Within DFT-r2SCAN, LaBe3H9 (C2221, No. 20) is found to have a calculated band gap of 3.4 eV.
SnGe12Si4 (Fd-3m, No. 227) was studied in DFT-HSE06, where its calculated band gap equals 1.3 eV.
Within HSE06 with spin-orbit coupling, alpha-MoTe2 is found to have a calculated band gap of 1.1 eV. In the lab, it shows a band gap of 1.0 eV (2H, bulk, indirect).
NaYS2 (R-3m) was studied in DFT-r2SCAN, where its calculated band gap equals 2.7 eV. When NaYS2 (R-3m) is measured, the optical gap is 4.01 eV (at room temperature, from photoluminescence excitation spectra, on an Eu-doped single crystal).
Within DFT-PBEsol, Ti12Al7Si17 (Amm2) is found to have a calculated band gap of 0.0 eV.
CuScS2 (P3m1, No. 156) was studied in DFT-HSE06, where its calculated band gap equals 1.9 eV. When it is measured, the band gap is 2.05 eV (powder, diffuse reflection spectroscopy).
Within DFT-r2SCAN, Lu2Zn4HfO4S5 (C222, No. 21) is found to have a calculated band gap of 3.0 eV.
Li31ZnO(CN2)15(OH) (Cm, No. 8) was studied in r2SCAN+rVV10, where its calculated band gap equals 3.4 eV.